DFT results

magnesium germanium nitride (MgGeN2) in I-42d, tetragonal by DFT (r2SCAN) => calculated smallest direct gap 3.187 eV [experiment: MgGeN2 (Pna21): band gap 4.28 eV (film, optical transmittance)]
Mg7Se2Te5 in R3m, rhombohedral, shear strain of +3.6% between the [11-20] and [0001] directions by hybrid DFT (HSE06) => calculated smallest direct gap 2.674 eV, energy relative to the unstrained cell 1.569 meV/atom, shear stress 0.444 GPa
layered hexagonal MoMgN2, at 3 GPa by B3PW91 => calculated smallest direct gap 2.802 eV
SnSiO4 in Cmmm, orthorhombic by DFT (PBEsol) => calculated smallest direct gap 2.109 eV
B2NP in Pmn21, orthorhombic by PBEsol+D3 => calculated smallest direct gap 0.634 eV
AlBNP in Pmc21, orthorhombic, biaxially strained by -1.5% in the (100) plane by evGW0@r2SCAN => calculated smallest direct gap 1.889 eV
Cd5SSe4 in R3m, rhombohedral by hybrid DFT (HSE06) => calculated smallest direct gap 1.521 eV
RbO2Cl in Cmcm, orthorhombic, ε_biax = +1% in the (001) plane, all other strains zero by DFT (PBEsol) => calculated smallest direct gap 2.844 eV
HfSc2MgO6 in R3, rhombohedral by MN15 => calculated smallest direct gap 8.191 eV
orthorhombic germanium monosulfide in Pnma, orthorhombic, shear strain of +4.5% between the [010] and [100] directions by DD-RSH-CAM => calculated smallest direct gap 1.762 eV [experiment: unstrained GeS (Pnma): smallest direct gap 1.6 eV (single crystal, room-temperature absorption)]
ZnHg2Mg2Te5 in R3m, rhombohedral by HLE17 => calculated smallest direct gap 0.841 eV
Cd3Mg2Se5 in R3m, +3.6% shear strain between [1-100] and [11-20] by r2SCANh => calculated smallest direct gap 1.967 eV